DFT results

Calculations on Cd₃Zn₃STe₅ (Cm) (-1% biaxial strain in the (001) plane) with HSE06@PBE yield a computed E_gap of 1.44 eV. With optB88-vdW, we obtain for AlB2-type niobium diboride a computed E_gap of 0.00 eV. In experiments on it, the band gap is 0 eV (a metal, no gap). With LDA, we obtain for NbW2MoSe8 (Pmm2) (+2% uniaxial strain along [001]) a computed E_gap of 0.00 eV. With rev-vdW-DF2, we obtain for Si₂SbAsTe₅ (P3m1) a computed E_gap of 0.00 eV. With HSE06, we obtain for HfCuAl (F4̄3m) a computed E_gap of 0.00 eV. With PBE0, we obtain for La₄MgOS₆ (P6₃mc) (+2% uniaxial strain along [0001]) a computed E_gap of 4.56 eV. Calculations on Sn2GeSiSe8 (Pmmm) with r2SCAN yield a computed E_gap of 0.00 eV. Calculations on cubic perovskite calcium titanium oxide (at 3 GPa) with r2SCANh yield a computed E_gap of 3.21 eV. In the lab, CaTiO3 (Pnma) at ambient pressure shows a band gap of 3.62 eV. Calculations on ScYGaN₃ (C2/c) with HSEsol yield a computed E_gap of 1.96 eV. Calculations on Mn₃Co₃S₈ (R3̄m) with BLYP yield a computed E_gap of 0.00 eV. Calculations on W₂S₃Se (P3m1) with HSE06@PBE yield a computed E_gap of 1.26 eV. With HSE06@PBE, we obtain for SnSi₇C₈ (Pm) (-1.5% biaxial strain in the (001) plane) a computed E_gap of 2.25 eV.